Calculated properties

| Crystal | Symmetry | System | Method | Result | measured |
|---|---|---|---|---|---|
| PdZn5 | - | slab cut parallel to the (010) plane, thickness: approx. 12 Å | OFR2 | E_vac − EF 4.40 eV | - |
| RbAgO2 | Cmcm | (100) surface, 9.3 Å film | HISS | calculated minimum direct band gap 3.570 eV | - |
| clinoenstatite-type magnesium metagermanate | - | cadmium incorporated on the magnesium sublattice (site 1 of 2), sublattice concentration 1/8 | HSE | calculated largest gap near EF 4.392 eV; calculated HOMO-LUMO energy gap ΔEHL 4.392 eV | undoped MgGeO3 (Pbca): optical gap = 5.68 eV (polycrystal, 295 K, diffuse reflectance) |
| MoSi2-type Ti2Pd | I4/mmm, no. 139 | - | LAK | density of states within about 0.4 eV of the Fermi energy 0.662 states/eV per atom | - |
| SrLaAgSTe2 (010) surface | Cmcm, no. 63 | film thickness 21.6 Å | r²SCAN | valence band maximum below the vacuum level 4.02 eV | - |
| PdAgF4 | C2/c, no. 15 | - | r²SCAN | lattice parameter a 7.329 Å; b 10.78 Å; lattice parameter c 5.549 Å | - |
| Fe4CoPd2Ni | I4/mmm | - | HSE | max. atomic spin moment ms 3.272 μ_B | - |
| V4InC2Sb | P-6m2, no. 187 | zirconium incorporated on the vanadium sublattice (site 2 of 2), sublattice concentration 1/16 | r²SCAN-L | density of states within about 0.4 eV of the Fermi energy 0.753 states/eV per atom | - |
| Y3Rh2AuZn3 | P31m | neutral Zn vacancy, 27-atom cell | r²SCAN | density of states within about 0.4 eV of the Fermi energy 0.554 states/eV per atom | - |
| SbSeCl | P21/m | sheet, 2 layers | rVV10 | avg. NN distance rNN 2.814 Å; geometric thickness (center to center of the outermost atoms) 9.513 Å; average layer spacing d_avg 6.087 Å | - |
| Ta4Fe15NiRh4 | R3m | - | GGA-PBEsol | lattice parameter a 9.331 Å; lattice parameter c 11.52 Å | - |
| SrMnF6 | R-3m, no. 166 | - | PBEsol+U | hole effective mass (harmonic mean over directions) 2.867 m₀; shear modulus (VRH average) 26.75 GPa; VRH-averaged elastic modulus E 70.82 GPa; elastic modulus C11 93.01 GPa; elastic modulus C12 54.49 GPa; elastic modulus C13 40.06 GPa | - |